Computed values

## low-pressure magnesium boron nitride, (10-10) surface plane
r²SCAN results
ionisation energy: 3.78 eV

## cubic SrTiO3 (Pm-3m), (110) surface
r2SCAN+rVV10 results
ionisation energy: 6.38 eV
experiment: SrTiO3 (cubic perovskite, Pm-3m): ionisation energy 7.5 eV ((001) face, photoelectron spectroscopy)

## CuNbO3 (C2/m), (110) surface
r2SCAN+rVV10 results
ionisation energy: 6.41 eV

## orthorhombic GeSi2O6 (Ibam), (110) surface plane
r²SCAN results
ionisation energy: 8.59 eV

## triclinic Si2Te (P-1), (001) surface plane
r2SCAN+U+rVV10 results
ionisation energy: 4.58 eV

## β-silicon nitride, (10-10) surface plane
r²SCAN results
ionisation energy: 5.67 eV

## tetragonal tristrontium silicate (P4/ncc), (100) surface plane
r²SCAN results
ionisation energy: 3.57 eV

## Sr3GeN3 (R-3), (3-2-12) surface
r²SCAN results
ionisation energy: 2.38 eV